Calculated properties

When K6AuBr5 (C2/m) is calculated with r2SCAN+rVV10, the atomic volume is 35 Å³ per atom.
We ran r2SCAN on B₄MnMoW₂ (Pmm2, #25) and found that its atomic volume is 10 Å³ per atom.
When LaSe₄SiTl (P2₁, #4) is calculated with r2SCAN+rVV10, the atomic volume is 28 Å³ per atom.
We ran r2SCAN+U on Ba₂CuHgO₅Tl (I4mm, #107) and found that its atomic volume is 18 Å³ per atom.
When Fe₄P₁₂Sn (Im3̄, #204) is calculated with r2SCAN, the atomic volume is 14 Å³ per atom.
We ran r2SCAN+rVV10 on Cl₆CsNaTl (Cm, #8) and found that its atomic volume is 29 Å³ per atom.
We ran r2SCAN on In₁₂PdY₄ (Im3̄m, #229) and found that its atomic volume is 24 Å³ per atom.
When Co3SiH (Pm-3m) is calculated with r2SCAN, the atomic volume is 9 Å³ per atom.
When AlMnPtTi (F4̄3m, #216) is calculated with r2SCAN, the atomic volume is 14 Å³ per atom.
In the lab, ScGa (Cmcm) shows a volume of 19.98 Å³/atom (diffraction). We ran r2SCAN on ScGa (Pm-3m) and found that its atomic volume is 19 Å³ per atom.
We ran r2SCAN on Sn₄Zn (I4/mmm, #139) and found that its atomic volume is 27 Å³ per atom.
When CuGaO₈W₂ (C2/c, #15) is calculated with r2SCAN, the atomic volume is 11 Å³ per atom.
When CaPd4Al6 (P-6m2) is calculated with r2SCAN, the atomic volume is 17 Å³ per atom.
We ran r2SCAN+rVV10 on Cl₆HgKRh (P3̄1c, #163) and found that its atomic volume is 27 Å³ per atom.
We ran r2SCAN on AlGa₂Y₂ (Immm, #71) and found that its atomic volume is 22 Å³ per atom.
As measured, C11H10O2 (P-1) has a volume of 9.62 Å³/atom (293 K, diffraction). When C₁₁H₁₀O₂ (P1̄, #2) is calculated with r2SCAN+rVV10, the atomic volume is 9 Å³ per atom.
We ran r2SCAN on Fe₅Ni₆Pd (Cmmm, #65) and found that its atomic volume is 12 Å³ per atom.
We ran r2SCAN+rVV10 on ZnC₂H₆ (P2₁/c, #14) and found that its atomic volume is 9 Å³ per atom.
When Hf2PtGa2 (P4/mbm) is calculated with r2SCAN, the atomic volume is 17 Å³ per atom.
We ran r2SCAN on MgO₆Si₂Sr (C2/c, #15) and found that its atomic volume is 14 Å³ per atom.
We ran r2SCAN on Ag₁₇BaCa (R3m, #160) and found that its atomic volume is 20 Å³ per atom.
We ran r2SCAN on YAu2Al4Si (P4/nmm) and found that its atomic volume is 18 Å³ per atom.
When Al₂Ga₅Zn₄ (Immm, #71) is calculated with r2SCAN, the atomic volume is 17 Å³ per atom.
When LiTl2AgTe2 (Ibam) is calculated with r2SCAN+rVV10, the atomic volume is 28 Å³ per atom.
Measurements on Ba7Cl2O15Ru4 (R-3m) find a volume of 17.79 Å³/atom (diffraction). When Ba₇Cl₂O₁₅Ru₄ (R3̄m, #166) is calculated with r2SCAN, the atomic volume is 18 Å³ per atom.
When AsCuO₆Pt (C2/c, #15) is calculated with r2SCAN+U, the atomic volume is 10 Å³ per atom.
We ran r2SCAN on AuGaPdSc (F4̄3m, #216) and found that its atomic volume is 17 Å³ per atom.
We ran r2SCAN+rVV10 on C₂₄H₂₆Cl₂CoN₄O₁₆ (P1̄, #2) and found that its atomic volume is 10 Å³ per atom.
We ran r2SCAN on BaCu₄Zn₉ (I4/mcm, #140) and found that its atomic volume is 15 Å³ per atom.
When F₅PdPt (C2/c, #15) is calculated with r2SCAN, the atomic volume is 16 Å³ per atom.
When CaGeZn (P6̄m2, #187) is calculated with r2SCAN, the atomic volume is 22 Å³ per atom.
We ran r2SCAN+rVV10 on K2GeSe4 (P21/c) and found that its atomic volume is 30 Å³ per atom.